Simulation summary

Formula, Space group, System, experiment, Theory, Remark, Result
MgFeF4, Cmmm, -, -, PBEsol, -, enthalpy of formation -2.70 eV per atom
Au4ZnCd3, R-3m, -, -, WC, doubtful: it includes the strain energy of another functional's geometry, ΔH_mix relative to AuCd (R-3m) and AuZn (R-3m) 19.08 meV atom⁻¹
LaAgO2, P63/mmc, "(11-20) surface, 3.8 Å film", -, PBE+D3(BJ), doubtful: it includes the strain energy of another functional's geometry, surface energy 0.89 J m⁻²
ScInO3(100), C2/m, 11.5 Å film, -, LDA, -, electron affinity (EA) 4.81 eV
In2SeS, P-3m1, "sheet, 3 layers", -, PBE+D3, doubtful, electron affinity (EA) 4.65 eV
TiTaGe2, Amm2, "(010) surface, 6.1 Å film", -, PBE, -, calculated energy gap 0.00 eV
AgCuIn6, C2/m, "(110) surface, 3.9 Å film", -, PBE, -, work function φ 4.02 eV
Cs6Cl5Br, Cmmm, "neutral vacant Cl site (VCl) (site 1 of 3), 24-atom cell", -, PBE+D3(BJ), -, net spin magnetic moment per cell 1.005 μ_B; maximum spin magnetic moment on a single atom 0.012 μ_B
α-SnSe, -, "freestanding sheet, 4 layers", "SnSe (orthorhombic (GeS-type, Pnma)): ionisation energy 4.92 eV ((100) face, XPS secondary cut-off)", LDA, -, ionization energy 4.60 eV
InBP2, R3m, -, -, PBE, doubtful: the gap is so narrow that the bands may be crossed or inverted, calculated energy gap 0.02 eV
SnCdTe2, R-3m, "neutral Cd vacancy, 28-atom cell", -, PBEsol, -, average outward displacement of the defect's nearest neighbors 0.024 angstrom; largest displacement magnitude among host-lattice atoms 0.100 angstrom
CdHgS2, -, "(11-20) film, about 8 Å thick ({110} on the underlying cubic axes), with Te for the outermost S", -, PBE, -, electron affinity (EA) 4.14 eV